formula & space group & method & remark & result & observed \\
\hline
MoY6O12 & R-3, rhombohedral & the RPA on formation and cohesion (on r2SCAN's orbitals) & - & compound formation energy from RPA total energies -3.55 eV/atom; E_coh (RPA) 6.79 eV/atom & - \\
VMgLiO4 & Cmcm, orthorhombic & the RPA on formation and cohesion (on r2SCAN's orbitals) & - & compound formation energy from RPA total energies -2.65 eV/atom & - \\
magnesium tetraboride & Pnma, orthorhombic & the RPA on formation and cohesion (on r2SCAN's orbitals) & - & compound formation energy from RPA total energies -0.16 eV/atom; E_coh (RPA) 4.91 eV/atom & formation enthalpy = -105.1 kJ/mol (298 K) \\
ordered Hf0.25Ti0.75 & P6/mmm, hexagonal & the RPA on formation and cohesion (on r2SCAN's orbitals) & from hcp Ti & compound formation energy from RPA total energies 0.03 eV/atom & - \\
Co2FeGa & Fm-3m & the RPA on formation and cohesion (on r2SCAN's orbitals) & from ferromagnetic hcp Co & compound formation energy from RPA total energies -0.242 eV/atom & formation enthalpy = -0.267 eV per atom (give or take 0.027, at 298 K, by direct synthesis calorimetry) \\
antifluorite magnesium germanide & - & the RPA on formation and cohesion (on r2SCAN's orbitals) & - & compound formation energy from RPA total energies -0.38 eV/atom; E_coh (RPA) 2.58 eV/atom & formation enthalpy = -120 kJ/mol, or -0.4 eV/atom (most negative of the published measurements) \\
CuAlSnSe4 & I-4 & the RPA on formation and cohesion (on r2SCAN's orbitals) & from white Sn & compound formation energy from RPA total energies -0.672 eV/atom & - \\
SrMg2N2 & P-3m1 & the RPA on formation and cohesion (on r2SCAN's orbitals) & - & compound formation energy from RPA total energies -0.87 eV/atom; E_coh (RPA) 3.63 eV/atom & - \\
InRuY3 & Pm-3m, cubic & the RPA on formation and cohesion (on r2SCAN's orbitals) & from fcc In & compound formation energy from RPA total energies -0.12 eV/atom & - \\
InNi3 & Pm-3m, cubic & the RPA on formation and cohesion (on r2SCAN's orbitals) & from fcc In & compound formation energy from RPA total energies -0.085 eV/atom & InNi3 (P63/mmc): formation enthalpy = -46.93 kJ/mol (298.15 K, experimental value quoted from Schmid) \\
antiperovskite InSc3N & Pm-3m, cubic & the RPA on formation and cohesion (on r2SCAN's orbitals) & from fcc In & compound formation energy from RPA total energies -1.157 eV/atom & - \\
SnTiO4 & Cmmm, orthorhombic & the RPA on formation and cohesion (on r2SCAN's orbitals) & from hcp Ti and white Sn & compound formation energy from RPA total energies -2.55 eV/atom & - \\
HfVSi & P4/nmm & the RPA on formation and cohesion (on r2SCAN's orbitals) & - & compound formation energy from RPA total energies -0.70 eV/atom & - \\
ZrHf2N4 & I-42d, tetragonal & the RPA on formation and cohesion (on r2SCAN's orbitals) & from hcp Zr & compound formation energy from RPA total energies -1.66 eV/atom & - \\
PbRu4Sc5 & R-3m, rhombohedral & the RPA on formation and cohesion (on r2SCAN's orbitals) & - & compound formation energy from RPA total energies -0.52 eV/atom; E_coh (RPA) 5.42 eV/atom & - \\
potassium hexafluoroiridate(V) & R-3, rhombohedral & the RPA on formation and cohesion (on r2SCAN's orbitals) & - & compound formation energy from RPA total energies -1.90 eV/atom & - \\